Crystal & Space group & Theory & Remark & V/N [Å3/atom] & experiment \\
\hline
Rb$_{2}$PdBr$_{2}$ClI & Amm2 & HSE06 hybrid DFT & - & 39.5 & - \\
AuAg5 & P4/mmm & r2SCAN meta-GGA & - & 17.3 & - \\
Sr$_{4}$YPt$_{4}$ & C2/m & PET-OMAD-S (machine-learned potential) & doubtful: it relaxed to a cell whose proportions differ from the given one's by over 8% & 26.4 & - \\
inverse perovskite Ba$_{3}$PbO & Pm-3m & DFT (PBEsol) & - & 32.0 & volume = 32.54 Å³/atom (diffraction) \\
Ag$_{5}$Al$_{2}$ & I4/mmm & r2SCAN meta-GGA & - & 16.6 & - \\
Al$_{8}$SiCN$_{4}$S$_{2}$ & Amm2 & DFT (PBEsol) & - & 13.8 & - \\
In$_{5}$P$_{2}$As$_{2}$Sb & Cm & MACE-MPA-0 (machine-learned potential) & - & 29.4 & - \\
SrAg$_{2}$AlSe$_{4}$ & I222 & PET-OMAD-S (machine-learned potential) & - & 23.8 & - \\
CeAu2Ge2 & Fmmm & r2SCAN meta-GGA & doubtful & 20.6 & - \\
Ga$_{2}$Al$_{3}$Sb$_{2}$P$_{3}$ & Cm & N12 & - & 22.8 & - \\
Ca$_{6}$Pt$_{5}$Ag & Cmmm & PET-OMat-S (machine-learned potential) & - & 22.0 & - \\
CsRbH2Br4 & I422 & r²SCAN50 & - & 32.5 & - \\
Ti$_{3}$FeN & Cmcm & PET-OMat-S (machine-learned potential) & - & 12.7 & - \\
Sc$_{8}$C$_{2}$BiPb$_{3}$ & Amm2 & PET-OMat-S (machine-learned potential) & - & 22.0 & - \\
Cs$_{4}$AsI & C2/m & r2SCAN meta-GGA & - & 59.0 & - \\
Ti$_{3}$IrRh$_{2}$ & P4/mmm & MACE-MPA-0 (machine-learned potential) & - & 14.9 & - \\